Calculated properties

LiAgF$_{4}$ (space group P2$_{1}$/c), (001)-oriented surface, 4.0 Å thick film / HSE06@PBE / ionization potential 9.96 eV
wurtzite SiGe (space group P63mc), (10-10) surface, 10.2 Å film, hydrogen-capped / GGA-PBE / ionization potential 4.42 eV
YAl$_{3}$N$_{4}$ (space group C2/m), (100)-oriented surface, 14.8 Å thick film / GGA-PBE / ionization potential 3.68 eV
BaBiO2Cl (space group Cmcm), (100) surface, 8.7 Å film / DFT-LDA / ionization potential 4.92 eV
Bi4Te3S3, sheet / GGA-PBEsol / ionization potential 5.62 eV
In$_{2}$GaSb$_{3}$ (space group P3m1), (11$\bar{2}$0)-oriented surface, 9.0 Å thick film / GGA-PBEsol / ionization potential 4.59 eV
Sr$_{2}$HfTiO$_{6}$ (space group I4/m), (100)-oriented surface, 11.3 Å thick film / GGA-PBE / ionization potential 6.09 eV
GaAl$_{2}$As$_{3}$, (100)-oriented film, roughly 10 Å in thickness, corresponding to a {110} face of the cubic parent / GGA-PBEsol / ionization potential 5.24 eV
thortveitite-type Cd2As2O7 (space group C2/m), (110) surface, 10.9 Å film / GGA-PBEsol / ionization potential 7.30 eV
Cd$_{2}$ZnTe$_{3}$ (space group Imm2), (010)-oriented surface, 6.7 Å thick film / GGA-PBEsol / ionization potential 5.12 eV
InGa$_{3}$S$_{4}$, 2D sheet / GGA-PBEsol (remark: doubtful) / ionization potential 6.37 eV
InGaSe$_{2}$ (space group P$\bar{3}$m1), 2D sheet, 3-layer / DFT-LDA (remark: doubtful) / ionization potential 5.61 eV
GaAlNAs (space group P3m1), (11$\bar{2}$0)-oriented surface, 3.6 Å thick film / GGA-PBEsol / ionization potential 5.52 eV
InGaSeTe (space group C2), (100)-oriented surface, 4.2 Å thick film / GGA-PBE / ionization potential 5.29 eV
YScN2 (space group P4/mmm), (110) surface, 7.1 Å film / GGA-PBE / ionization potential 3.15 eV
CdZnCl$_{4}$ (space group C2/m), 2D sheet, layer number N = 1 / PBEsol+D3(BJ) / ionization potential 7.89 eV
Cd$_{5}$S$_{3}$Se$_{2}$ (space group Cm), (010)-oriented surface, 8.5 Å thick film / GGA-PBE / ionization potential 5.89 eV
β-Sn3N4 (space group P63/m), (0001) surface, 6.9 Å film / GGA-PBE / ionization potential 5.81 eV [experiment: Sn3N4 (Fd-3m): ionisation energy = 5.9 eV (film)]
PbBr$_{2}$ (space group Cmce), 2D sheet, 2-layer / DFT-LDA / ionization potential 6.96 eV
CuTlSe2 (space group I-42d), (110) surface, 4.1 Å film / WC / ionization potential 4.99 eV
PbSe (space group Cmcm), 2D sheet, 3-layer / HSE06@PBE / ionization potential 4.77 eV
wurtzite BeO, (10$\bar{1}$0)-oriented surface, 9.3 Å thick film / GGA-PBEsol / ionization potential 7.09 eV
ilmenite-type MgSnO3 (space group R-3), (11-20) surface, 7.9 Å film / GGA-PBEsol / ionization potential 6.81 eV
CdZnTe$_{2}$, (110)-oriented film, slab thickness of about 9 Å / GGA-PBEsol / ionization potential 5.26 eV